First-principles data

We ran PBEsol0 on trigonal Ca2MnO3 (#164) and found that its largest atomic spin magnetic moment is 4.465 Bohr magnetons.
We ran DD-RSH-CAM on triclinic NiNbVO6 (#1) and found that its largest atomic spin magnetic moment is 1.825 Bohr magnetons.
We ran LDA+U+SOC on tetragonal EuSb2O4I (#123) and found that its largest atomic spin magnetic moment is 5.894 Bohr magnetons and its largest magnitude of the atomic orbital moment μL is 1.608 Bohr magnetons.
We ran LDA on L12 TiCo3 (#221) (under biaxial strain of -1.2% in the (110) plane) and found that its largest atomic spin magnetic moment is 0.199 Bohr magnetons.
We ran r²SCAN+rVV10 on monoclinic CuF3 (#12) and found that its largest atomic spin magnetic moment is 1.205 Bohr magnetons.
We ran r²SCAN+D3(BJ) on monoclinic V2S3Se (#6) (in the unit cell of Mo2S3Se) and found that its largest atomic spin magnetic moment is 1.006 Bohr magnetons.
We ran HISS on orthorhombic Ta2NbVS8 (#25) and found that its largest atomic spin magnetic moment is 1.701 Bohr magnetons.
When tetragonal Na3UO4 (#139) is calculated with HSE06, the largest atomic spin magnetic moment is 0.800 Bohr magnetons.
We ran HSE03 on 2H-VTe2 and found that its largest atomic spin magnetic moment is 1.417 Bohr magnetons.
We ran HISS on orthorhombic CdVO3 (#63) and found that its largest atomic spin magnetic moment is 0.786 Bohr magnetons.
We ran r2SCAN on cubic Sr2ZrMnO6 (#225) (remark: not the ground state) and found that its largest atomic spin magnetic moment is 2.596 Bohr magnetons.
We ran r²SCAN+rVV10 on tetragonal Pb2Fe2OS2F2 (#139) (-3% (001) biaxial strain, out-of-plane dimension fixed) and found that its largest atomic spin magnetic moment is 3.354 Bohr magnetons.
When rhombohedral MnHfCl6 (#148) is calculated with r²SCAN+rVV10, the largest atomic spin magnetic moment is 4.550 Bohr magnetons.
We ran PBEsol+U on monoclinic PrGaSe2 (#6) and found that its largest atomic spin magnetic moment is 1.979 Bohr magnetons.
When rhombohedral Na2RuCl6 (#148) is calculated with OFR2, the largest atomic spin magnetic moment is 1.426 Bohr magnetons.
When Ba2RuInO6 (Fm-3m) (+1.5% biaxial strain in the (111) plane, other dimensions held) is calculated with AM05 (remark: not the ground state), the largest atomic spin magnetic moment is 1.823 Bohr magnetons.
When triclinic RhO2F6 (#2) is calculated with rVV10, the largest atomic spin magnetic moment is 1.209 Bohr magnetons.
When orthorhombic CoPt3O6 (#65) (P = 8 GPa) is calculated with r²SCAN+rVV10 (remark: not the ground state), the largest atomic spin magnetic moment is 2.648 Bohr magnetons.
When rhombohedral NaGdSe2 (#166) is calculated with PBEsol+SOC, the largest atomic spin magnetic moment is 6.731 Bohr magnetons and the largest magnitude of the atomic orbital moment μL is 0.044 Bohr magnetons.
When rhombohedral ZnCrF6 (#148) (-2.4% uniaxial deformation along [0001]) is calculated with HISS, the largest atomic spin magnetic moment is 1.728 Bohr magnetons, the E(ε) − E(0) is 1.520 meV atom⁻¹ and the uniaxial stress (tension positive) is -1.535 GPa.
When rhombohedral LaLuFe2O6 (#155) is calculated with r2SCAN, the largest atomic spin magnetic moment is 4.057 Bohr magnetons.
When monoclinic Ag2CrInO4 (#12) is calculated with optB86b-vdW+U (remark: not the ground state), the largest atomic spin magnetic moment is 2.931 Bohr magnetons.
When orthorhombic BeMn2O3 (#44) (in the unit cell of BeZn2O3) is calculated with HSE06, the largest atomic spin magnetic moment is 4.170 Bohr magnetons.
We ran DD-r²SCANH on MgMnCu4Si2S8 (Pm) and found that its largest atomic spin magnetic moment is 4.464 Bohr magnetons.
When rhombohedral InFeB2O6 (#148) (+2% uniaxial deformation along [11-20]) is calculated with PBEsol (remark: not the ground state), the largest atomic spin magnetic moment is 3.970 Bohr magnetons, the E(ε) − E(0) is 2.944 meV atom⁻¹ and the uniaxial stress (tension positive) is 4.869 GPa.
When triclinic AuO2F6 (#2) is calculated with r²SCAN+D3(BJ), the largest atomic spin magnetic moment is 0.342 Bohr magnetons.
We ran r2SCAN on rhombohedral TiV2MoO6 (#146) (remark: doubtful) and found that its largest atomic spin magnetic moment is 1.829 Bohr magnetons.
When orthorhombic MnAlF5 (#71) is calculated with DD-r²SCANH, the largest atomic spin magnetic moment is 4.463 Bohr magnetons. In the lab, MnAlF5 (phase not stated) shows an ordered moment of 4.05 μB (for Mn, 1.2 K).
We ran PBEsol on ZrPtCoAl (F-43m) (remark: not the ground state) and found that its largest atomic spin magnetic moment is 1.208 Bohr magnetons.
We ran HSE12s on monoclinic NaNiO2 (#14) (shear strain of +3% between the [100] and [010] directions) and found that its largest atomic spin magnetic moment is 0.989 Bohr magnetons, its E(ε) − E(0) is 1.790 meV atom⁻¹ and its shear stress is 2.025 GPa. As measured, unstrained NaNiO2 (monoclinic Jahn-Teller distorted layered structure, C2/m) has an ordered moment of 1 μB (powder, for Ni, neutron diffraction).
We ran HSE12 on rhombohedral CuCrSe2 (#160) (P = 10 GPa) and found that its largest atomic spin magnetic moment is 3.045 Bohr magnetons.
When MnO2 (Pnnm) is calculated with HSE06, the largest atomic spin magnetic moment is 2.654 Bohr magnetons. In experiments on MnO2 (P42/mnm), the ordered moment is 2.34 μB (for Mn).